First-principles data

## Cu2Sb-type MnAlGe in P4/nmm, at 20 GPa
HSEsol results
calculated VBM–CBM gap: 0.00 eV
expt.: MnAlGe (P4/nmm) at ambient pressure: band gap = 0 eV (metallic, no gap)

## orthorhombic CdLi2Cl2Br2 in #65
r²SCAN+D4 results
me*: 0.35 m_e

## hexagonal Ni2Ge in #194, -2% biaxial strain in the (0001) plane
PBEsol results
V/N: 11.1 Å³/atom

## tetragonal AgPdY2 in #123, -2% biaxial strain in the (110) plane
PBEsol results
remark: doubtful
DOS within ~0.2 eV of EF: 0.778 states/eV per atom
average electron speed at the Fermi level: 4.673 10⁵ m/s

## orthorhombic ZnSiO3 in #72
HSE06 results
calculated Eg^dir: 5.574 eV

## Ba2IrNi in R3m
HSE06+D3(BJ) results
magnetization M: 0.16 μ_B/atom

## tetragonal Zn4BeS5 in #119, -1.2% biaxial strain in the (001) plane
HISS results
lowest optical phonon frequency at Γ (imaginary shown as negative): 74.85 1/cm

## tetragonal FeCu2SiS4 in #121
HISS results
remark: not the ground state
V/N: 18.3 Å³/atom

## Heusler AlCo2Ta
HSE06 results
DOS within ~0.2 eV of EF: 0.151 states/eV per atom
spin polarisation of the electronic states near the Fermi level: 82.79 %
largest local magnetic moment (spin contribution): 1.373 Bohr magnetons
expt.: ordered moment = 0.75 μB (for Co)

## cubic AgInLa4S8 in #216
revTPSS results
remark: doubtful: it includes the strain energy of another functional's geometry
ΔE_mix vs. F-43m La5AgS8 and F-43m In5AgS8: 21.08 meV atom⁻¹

## tetragonal AlInP2 in #122, -3% biaxial strain in the (001) plane
rVV10 results
V/N: 22.9 Å³/atom

## tetragonal PtTiZr in #129
MS2 results
DOS within ~0.2 eV of EF: 0.606 states/eV per atom

## hexagonal Ga2PdPtTi2 in #187, at 4 GPa
HSE06 results
V/N: 14.7 Å³/atom

## trigonal Ru5Ge in #164, on the lattice of Fe5Ge
revTPSS results
calculated VBM–CBM gap: 0.00 eV

## tetragonal AlLaLi2O4 in #121
HSE06 results
formation energy per atom: -2.91 eV atom⁻¹

## monoclinic IrCoSb2Te2 in #4
r2SCAN results
ω_max(Γ) of the simulation cell: 244.0 1/cm
ΔE_mix vs. P213 IrSbTe and P213 CoSbTe: 7.969 meV atom⁻¹